DFT results

We ran GGA-PBEsol on H6RuSr2 in Fm-3m, cubic and found that its E_form is -0.65 eV per atom.
We ran r²SCAN on CdTe4V2 in C2/m, monoclinic and found that its frequency of the lowest Γ-point optical mode (negative values denote imaginary frequencies) is 47.04 cm⁻¹.
We ran SCAN on BaCa2Mg in Fm-3m, cubic and found that its V/N is 38.4 A^3/atom.
When B2O6PbSi in R-3, rhombohedral is calculated with HSE, the calculated smallest direct gap is 6.073 eV, the hole conductivity effective mass (directional harmonic mean) is 1.343 mₑ, the Hill shear modulus is 68.36 GPa, the modulus of elasticity (Hill average) is 177.1 GPa, the c11 is 354.9 GPa and the c12 is 90.07 GPa.
Measurements on Ba2LaNbO6 (C2/m) find a volume of 15.61 Å³/atom (300 K, diffraction). When Ba2LaNbO6 in C2/m, monoclinic is calculated with vdW-DF-C09, the V/N is 16.0 A^3/atom.
When LiSe2Zr in P-3m1, trigonal (-1.5% uniaxial strain parallel to [0001]) is calculated with GGA-PBEsol (remark: without LO-TO splitting), the highest phonon wavenumber at q = 0 (without LO–TO splitting) is 346 cm⁻¹.
When Cu2S4TiZn in I-42m, tetragonal is calculated with AM05, the V/N is 18.7 A^3/atom.
When B1 indium(III) nitride (ε_biax = -0.8% in the (110) plane) is calculated with rSCAN, the total energy per atom referenced to zero strain is 2.094 meV atom⁻¹ and the average in-plane stress (σ_xx + σ_yy)/2 (tensile > 0) is -3.188 GPa.